Computed values

FeCo2Ga [Fm-3m] by RPA@PBEsol (remark: doubtful: it includes the strain energy of another functional's geometry) → enthalpy of formation -0.25 eV/atom [expt.: formation enthalpy -103 kJ/mol, or -0.267 eV per atom (give or take 0.027, at 298 K, by direct synthesis calorimetry)]
Cu₂CdGeSe₂S₂ [P4̄2m], (2,2) superlattice by PET-OMAD-S (machine-learned potential) → enthalpy of formation -0.38 eV/atom
ZrCoGe [Pnma] by r²SCAN → density of states N(E) averaged over approximately EF ± 0.4 eV 0.667 states/eV per atom
InBr [Fm-3m] by HISS → calculated bandgap energy 1.93 eV [expt.: InBr (Cmcm): band gap 2.13 eV (single crystal, 2 K, wavelength-modulated absorption)]
RbCuC₂ [P4/mmm] by HSE → hole effective mass (harmonic mean over directions) 1.021 m_e
Ta₂RhAuCo₂Cd₂ [P4̄m2], (1,1) superlattice by WC → density of states N(E) averaged over approximately EF ± 0.4 eV 0.632 states/eV per atom, spin polarization ratio near the Fermi energy -3.88 %, highest spin magnetic moment among all atomic sites 1.032 μ_B
NaLiPbGeBr6 [R3] by GGA-PBEsol → calculated bandgap energy 2.40 eV
Zr₃Ti₃CN₂ [P31m], (1,1) superlattice by WC → calculated bandgap energy 0.00 eV
Lu2MnNi2 [Immm] by N12 → total magnetic moment per atom 0.56 μB per atom
NbSeSH [R3m], 1 + 1 superlattice by SCAN+rVV10 → V/N 16.0 Å³ per atom
Hf2OsIn3 [P63/mmc] by DFT-LDA (remark: doubtful: it includes the strain energy of another functional's geometry) → enthalpy of formation 0.03 eV/atom
HfWSi [Pnma] by r²SCAN → spectral reflectance at 589 nm 50.50 %, refractive index at 589 nm 3.644, refractive index at 193 nm 2.066
MnCoFe₂Al₈ [P4/mmm], (2,2) superlattice by GGA-PBEsol → density of states N(E) averaged over approximately EF ± 0.4 eV 0.448 states/eV per atom, spin polarization ratio near the Fermi energy -34.14 %, highest spin magnetic moment among all atomic sites 1.017 μ_B
HfMn₂Co₂Zn [Imm2], (1,1) superlattice by GGA-PBEsol (remark: not the ground state) → total magnetic moment per atom 0.52 μB per atom
rock-salt NbC [Fm-3m] by GGA-PBEsol → V/N 11.0 Å³ per atom [expt.: volume 11.16 Å³/atom (diffraction)]
Ni₄CuAu [P3̄m1], (1,1) superlattice by SevenNet-l3i5 (machine-learned potential) → V/N 12.5 Å³ per atom
ZnCdAs₄ [P222₁], (2,2) superlattice by optB88-vdW → V/N 24.6 Å³ per atom
IrSnPb [P4/nmm], (1,1) superlattice by r²SCAN → density of states N(E) averaged over approximately EF ± 0.4 eV 0.415 states/eV per atom
ZrNiGe [Pnma] by HSE → enthalpy of formation -0.88 eV/atom
V₂RuPt [Pmmm], (1,1) superlattice by LAK → V/N 14.2 Å³ per atom
LuOBr, ultrathin sheet, bilayer, parallel stacking, Br over Br by vdW-DF-C09 → IP 7.03 eV
HoCsS₂ [R3̄m] by HSE (remark: not the ground state) → calculated bandgap energy 3.01 eV
CVMo [P-3m1], 4 + 4 superlattice by r²SCAN → crystallographic density Dx 7.519 g/cm^3, mean NN distance 2.061 Å, unit cell dimension a 2.973 Å, lattice parameter c 18.34 Å, mean V–neighbor distance (3 nearest neighbors) 2.029 Å, mean Mo–neighbor distance (3 nearest neighbors) 2.111 Å
ZrNbMo2Ge2 [Pmn21] by HSE → calculated bandgap energy 0.00 eV
Hf₂MnNi₂ [Immm] by PET-OMat-S (machine-learned potential) → V/N 15.4 Å³ per atom
Cs₂CaMgSb₂ [P4̄m2] by GGA-PBEsol → V/N 38.5 Å³ per atom
SiGeS₄ [P2₁] by HSE06+D3 → unit cell dimension a 5.947 Å, unit cell dimension b 8.026 Å, lattice parameter c 6.394 Å, crystallographic density Dx 2.559 g/cm^3, mean NN distance 2.140 Å, angle between the a and c axes of the conventional cell 103.2 deg
Ga₂SbAs [P3m1], (4,4) superlattice by GGA-PBEsol → V/N 25.6 Å³ per atom
RhAl₄ [I4/m] by BEEF-vdW → V/N 15.0 Å³ per atom
CeS2 [Fm-3m] by MS-PBEl → median energy of optical excitations 2.359 eV
Ta₅VPdAu [Pm], (2,2) superlattice by r²SCAN → crystallographic density Dx 15.35 g/cm^3, mean NN distance 2.627 Å, unit cell dimension a 5.104 Å, unit cell dimension b 5.169 Å, lattice parameter c 10.33 Å, angle between the a and c axes of the conventional cell 90.01 deg
VCrPt₂ [P4/mmm], (4,4) superlattice by PBEsol+DMFT → largest paramagnetic-state d-shell local moment at long times 2.063 μ_B, largest equal-time local magnetic moment of any d shell 2.834 μ_B